Simulation summary

Task: estimate the r²SCAN result for hexagonal LaIr3Be2 (P6/mmm) (spin polarisation off).
Answer: density 13.49 g/cm³, cohesive energy 6.18 eV/atom and states at Fermi level 0.491 per eV per atom

Task: estimate the r²SCAN+D4 result for β-hafnium nitride bromide.
Answer: volume 18.6 Å³/atom
Experimentally, HfNBr (Pmmn) has a volume of 21.12 Å³/atom (diffraction).

Q: What does r²SCAN give for orthorhombic Ca6MgNi2 (Immm)?
A: The density is 2.37 g/cm³, the energy above competing phases is 40 meV/atom, the cohesive energy is 2.65 eV/atom and the states at Fermi level is 0.74 per eV per atom.

Q: What does r²SCAN+rVV10 give for cubic trilithium bismuthide?
A: The bulk modulus is 31 GPa.

Q: What does r²SCAN give for MoCrCN (R3m)?
A: The energy of formation is -0.39 eV/atom.

Task: estimate the r²SCAN result for Ca2CrO3 (Immm).
Answer: energy of formation -2.79 eV/atom

Q: What does HSE give for tetragonal lanthanum oxide fluoride (P4/nmm)?
A: The calculated least direct gap is 6.65 eV, the density is 5.99 g/cm³ and the energy above competing phases is 91 meV/atom.
As measured, LaOF (phase not stated) has a density of 6.02 g/cm³.

Q: What does r²SCAN give for tetragonal ThPa2U (I4/mmm)?
A: The density is 14.96 g/cm³, the energy above competing phases is 173 meV/atom, the cohesive energy is 5.87 eV/atom and the states at Fermi level is 1.98 per eV per atom.

Task: estimate the r²SCAN result for hexagonal KLiTe (P6_3/mmc).
Answer: density 3.08 g/cm³, energy above competing phases 40 meV/atom and cohesive energy 2.79 eV/atom

Q: What does PBEsol+U+V (U and V by linear response) give for perovskite YTiO3 (element: Ti)?
A: The largest moment of an atom by PBEsol+U+V is 0.70 μB.

Task: estimate the r²SCAN+U result for Mn2O(PO4) (C2/c).
Answer: density 3.97 g/cm³ and energy above competing phases 15 meV/atom

Task: estimate the r²SCAN+rVV10 result for monoclinic Ba2Cu4Zr3S10 (C2/m).
Answer: density 4.48 g/cm³, energy above competing phases 18 meV/atom and cohesive energy 5.15 eV/atom